Calculated properties

| Formula | Symmetry | Case | Method | Remark | Result | measured |
|---|---|---|---|---|---|---|
| Ga2AlTe3 | C2/m | -1.2% uniaxial strain along [010] | rVV10 | - | energy relative to the unstrained cell 0.794 meV/atom; uniaxial stress, positive in tension -0.678 GPa | - |
| niobium diphosphide (NbP2) | C2/m, no. 12 | (001)-plane biaxial strain: +1% | GGA-PBEsol | without LO-TO splitting | highest zone-center phonon 431 cm⁻¹ | - |
| ZrHf5O6 | P-6, no. 174 | [1-100]–[0001] shear strain: +4.5% | SevenNet-0 (machine-learned potential) | without LO-TO splitting | highest zone-center phonon 595 cm⁻¹ | - |
| BaSe2S | P-421m, no. 113 | - | GGA-PBEsol | - | elastic Debye temperature 223.7 K | - |
| magnesium metastannate (MgSnO3) | Cmcm, no. 63 | - | GGA-PBEsol | - | volume 10.9 Å³ per atom | - |
| α-cristobalite SiO2 | P41212 | +1% biaxial strain in the (001) plane, other dimensions held | DD-RSH-CAM | - | calculated band gap 10.80 eV | unstrained SiO2 (quartz, P3121): band gap 9.0 eV (approximate) |
| Ti3TaC2N2 | P4/mmm, no. 123 | in the unit cell of HfTi3C2N2 | r²SCAN | - | mean distance to the nearest neighbour 2.174 Å; mean distance from the Ta site to its 6 nearest neighbours 2.186 Å | - |
| SiGe3S4Se4 | P1, no. 1 | - | LDA | - | energy of mixing from SiSSe and GeSSe in the P21/c structure 0.556 meV/atom | - |
| Ag2Cs3Cl2Br3 | I4/mmm, no. 139 | +1% [110] uniaxial strain | HSE06 | - | calculated smallest direct gap 3.893 eV | - |
| Cu2ZrSc3 | P4/mmm, no. 123 | (001)-plane biaxial strain: -2.4% | LDA (VWN) | - | density of states within about 0.2 eV of the Fermi level 1.000 states/eV per atom | - |
| TlLaO3 | P63/mmc, no. 194 | - | r2SCAN+D3(BJ) | doubtful | hole mass (harmonic mean over directions) 3.598 m_e | - |
| RuAl2 | Fddd | +1.5% uniaxial strain along [010], other dimensions held | HSE06 | - | mean distance to the nearest neighbour 2.562 Å; shortest distance from Al to its first shell of neighbours 2.562 Å; longest distance from Al to its first shell of neighbours 2.772 Å | - |
| KScTe2 | P-421m, no. 113 | - | r²SCAN | - | calculated band gap 1.06 eV | - |
| In4Sc3Y | I4/mmm, no. 139 | - | r²SCAN | - | density of states within about 0.2 eV of the Fermi level 0.792 states/eV per atom | - |
| Ca3Al2O6 | I4/mmm | - | GGA-PBEsol | - | electron effective mass 0.56 electron masses | - |
| rocksalt strontium oxide | - | - | GGA-PBEsol | - | shear modulus (Hill average) 59.46 GPa; Young's modulus (Hill average) 147.3 GPa; elastic constant C11 185.5 GPa; elastic constant C12 47.95 GPa; elastic constant C44 53.95 GPa | shear modulus 58.7 GPa, Young's modulus 143 GPa (cubic, polycrystal, 293 K), C11 170 GPa (rocksalt), C12 47 GPa, C44 56 GPa (NaCl type, single crystal, 298 K) |
| NbTa7 | P4/mmm | - | r2SCAN+rVV10 | - | density of states within about 0.2 eV of the Fermi level 1.304 states/eV per atom | - |
| Zr5CN4 | P-6m2, no. 187 | - | MACE-MPA-0 (machine-learned potential) | - | elastic constant C44 30.95 GPa; Poisson's ratio (Hill average) 0.343 | - |
| NaSbTe2 | P4mm | - | PBEsol+SOC | - | calculated band gap 0.00 eV | NaSbTe2 (alloy, Fm-3m): band gap 0.47 eV |
| CsSrGaCl6 | P312 | - | r2SCAN+SOC | - | volume 35.3 Å³ per atom | - |
| Co2Ni2GePb | P4mm, no. 99 | - | AM05 | - | magnetic moment 0.20 μB per atom | - |
| SnAgPdBaGe | Imm2, no. 44 | - | HSEsol | - | density of states within about 0.2 eV of the Fermi level 0.409 states/eV per atom | - |
| Zn2Ge | Fm-3m, no. 225 | - | WC | - | density of states within about 0.2 eV of the Fermi level 0.186 states/eV per atom; mean Fermi velocity 10.60 10⁵ m/s; elastic constant C11 84.96 GPa; elastic constant C12 66.22 GPa | - |
| SrLaAgIn | F-43m | - | LDA | - | bulk modulus 50 GPa | - |
| Ga2InP3 | I-4m2, no. 119 | (001)-plane biaxial strain: +2.4% | r²SCAN | without LO-TO splitting | highest zone-center phonon 351 cm⁻¹ | - |
| Cd2Si2P3As | C2, no. 5 | - | GGA-PBEsol | - | bulk modulus 79 GPa | - |
| Zr4YO9 | P1, no. 1 | at p = 5 GPa | GGA-PBEsol | - | lowest optical phonon at the zone centre (negative if imaginary) 109.8 cm⁻¹ | - |
| RbAlSbH | P3m1 | - | r²SCAN | - | static dielectric constant 9.1 | - |
| RhCu4Al5 | P4/m | - | GGA-PBEsol | - | volume 12.9 Å³ per atom | - |
| chalcopyrite silver aluminium sulfide | - | -1% [001] uniaxial strain | GGA-PBEsol | - | lowest optical phonon at the zone centre (negative if imaginary) 33.84 cm⁻¹; mean electronic relative permittivity 6.146; long-wavelength refractive index (mean over directions) 2.479; birefringence (extraordinary less ordinary index) -0.081 | unstrained AgAlS2 (chalcopyrite, I-42d): refractive index 2.3 |
| Bi2Ca3Ba3SbH3 | R32, no. 155 | at p = 8 GPa | r²SCAN | - | lowest optical phonon at the zone centre (negative if imaginary) 50.00 cm⁻¹ | - |
| Mn2Sr2OSe2F2 | I4/mmm, no. 139 | - | GGA-PBEsol | - | bulk modulus 68 GPa | - |